When Bi2SnAgTe4 (space group P2/m) (at 2 gigapascals) is calculated with PET-MAD-S 1.6 (machine-learned potential), the cell volume per atom is 30 Å^3/atom.
When AlRu4Nb2Ti (space group R-3m) (under biaxial strain of +1% in the (0001) plane) is calculated with PBEsol, the cell volume per atom is 15 Å^3/atom.
When Ge4STe3 (space group R3m) is calculated with SevenNet-0 (machine-learned potential), the cell volume per atom is 28 Å^3/atom.
When UNa2S3 (space group C2/m) is calculated with MACE-MPA-0+D3(BJ) (machine-learned potential), the cell volume per atom is 22 Å^3/atom.
We ran r²SCAN+D3(BJ) on arsenic monoselenide (space group P21/c) (+1% axial strain in the [010] direction) and found that its cell volume per atom is 27 Å^3/atom. When unstrained AsSe (P21/c) is measured, the volume is 26.63 Å³/atom (diffraction).
When Ti2ZrBa3O9 (space group Amm2) is calculated with PBEsol, the cell volume per atom is 13 Å^3/atom.
When MoTiNbS6 (space group P3m1) (under biaxial strain of -1% in the (0001) plane) is calculated with r²SCAN+D3(BJ), the cell volume per atom is 18 Å^3/atom.
When PbCd3SeTe3 (space group P3m1) is calculated with r²SCAN0, the cell volume per atom is 36 Å^3/atom.
We ran r2SCAN on BiSn4In2Ni6Sb (space group P1) and found that its cell volume per atom is 18 Å^3/atom.
We ran PBEsol on CoTiSi (space group Pnma) and found that its cell volume per atom is 13 Å^3/atom.
We ran r²SCAN+rVV10 on Li2GeBr4 (space group I4/mmm) and found that its cell volume per atom is 29 Å^3/atom.
We ran PBEsol on BiMnO4 (space group I41/amd) (parallel magnetic moments) and found that its cell volume per atom is 14 Å^3/atom.
We ran PET-OMat-S (machine-learned potential) on Mn7LaO12 (space group Im-3) (at 6 gigapascals) and found that its cell volume per atom is 11 Å^3/atom.
We ran PET-OMat-S+D3(BJ) (machine-learned potential) on C8H12O4 (space group P-1) (at 4 gigapascals) and found that its cell volume per atom is 7 Å^3/atom. Experiment gives C8H12O4 (P-1) at ambient pressure a volume of 8.83 Å³/atom (296 K, diffraction).
When Ca2TeF2 (space group P-3m1) is calculated with vdW-DF2, the cell volume per atom is 22 Å^3/atom.
We ran PET-OMat-S (machine-learned potential) on Cu3Mg2Ba (space group P4/mmm) and found that its cell volume per atom is 20 Å^3/atom.
When Co2NiPd2Al5 (space group P-1) is calculated with MACE-MPA-0 (machine-learned potential), the cell volume per atom is 13 Å^3/atom.
When C7H7ClO4 (space group P-1) is calculated with PET-OMat-S+D3(BJ) (machine-learned potential), the cell volume per atom is 10 Å^3/atom. Experiment gives C7H7ClO4 (P-1) a volume of 10.36 Å³/atom (120 K, diffraction).
We ran CHGNet 0.3.0 (machine-learned potential) on ε-bismuth sesquioxide (space group Pccn) (under biaxial strain of -1.2% in the (001) plane) (remark: doubtful: it relaxed to a cell whose proportions differ from the given one's by over 8%) and found that its cell volume per atom is 20 Å^3/atom. In experiments on unstrained Bi2O3 (Pccn), the volume is 17.62 Å³/atom (293 K, diffraction).
We ran SevenNet-0 (machine-learned potential) on AlNi3WMo2Ge2 (space group Pm) (remark: doubtful: it relaxed to a cell whose proportions differ from the given one's by over 8%) and found that its cell volume per atom is 14 Å^3/atom.
We ran SevenNet-l3i5 (machine-learned potential) on CoLaGe (space group P4/nmm) (under biaxial strain of -0.75% in the (001) plane) and found that its cell volume per atom is 21 Å^3/atom. Experimentally, unstrained CoLaGe (P4/nmm) has a volume of 20.60 Å³/atom (diffraction).
When Sn2Y (space group Cmcm) (under biaxial strain of +2.4% in the (001) plane) is calculated with LDA, the cell volume per atom is 26 Å^3/atom.
When BaZnGa2Al (space group I-4m2) is calculated with r2SCAN, the cell volume per atom is 22 Å^3/atom.
We ran r2SCAN on CoCaOS (space group Cmc21) and found that its cell volume per atom is 17 Å^3/atom.
When Au3AsSe4 (space group P-43m) is calculated with HSE06, the cell volume per atom is 26 Å^3/atom.
When HfFeAl5 (space group P4/mmm) (at 5 GPa) is calculated with BEEF-vdW, the cell volume per atom is 16 Å^3/atom.
We ran PET-OMat-S (machine-learned potential) on Sn2CdMgPb2Se6 (space group C2) and found that its cell volume per atom is 27 Å^3/atom.
We ran r2SCAN on antiperovskite SnY3C and found that its cell volume per atom is 23 Å^3/atom.
We ran r2SCAN on SnIn4Sc5 (space group P4/mmm) and found that its cell volume per atom is 22 Å^3/atom.
We ran PBEsol on Al2Mo5C3 (space group R-3m) and found that its cell volume per atom is 13 Å^3/atom.
We ran HSE06 on In2Zn3Se6 (space group R3) (+1.5% axial strain in the [11-20] direction) and found that its cell volume per atom is 26 Å^3/atom.
When CSe2 (space group P42/mnm) (at 3 GPa) is calculated with LDA, the cell volume per atom is 23 Å^3/atom.